MnCo2Ge (Fm-3m), -3% biaxial strain in the (001) plane
functional: GGA-PBEsol
magnetization M: 1.2 Bohr magnetons per atom
measured: unstrained MnCo2Ge (Fm-3m): saturation moment per atom = 1.27 μB (low temperature compared to Tc, SQUID magnetometry)

ordered AgGa₀.₅In₀.₅S₂ (I-4)
functional: GGA-PBEsol
calculated energy gap: 0.6 eV

CrAs₂ (P-6m2)
functional: GGA-PBEsol
atomic volume: 17 Å³/atom

ordered Na₀.₅Li₀.₅O (P6₃/mmc)
functional: GGA-PBEsol
remark: without LO-TO splitting
highest-frequency Γ mode without LO–TO splitting: 876 cm-1

BaSr₂O₃ (Immm)
functional: LDA
atomic volume: 18 Å³/atom

ordered In₀.₅Ga₀.₅P₀.₅As₀.₅ (P3m1)
functional: r²SCAN
lowest zone-center optical phonon frequency (negative if imaginary): 35.20 cm-1

3R-GaSe, +0.8% uniaxial strain along [1-100]
functional: r2SCAN+D3(BJ)
atomic volume: 25 Å³/atom
measured: unstrained GaSe (P63/mmc): volume = 24.13 Å³/atom (diffraction)

MgCd3Zn2Se6 (P1)
functional: GGA-PBEsol
compression modulus: 55 GPa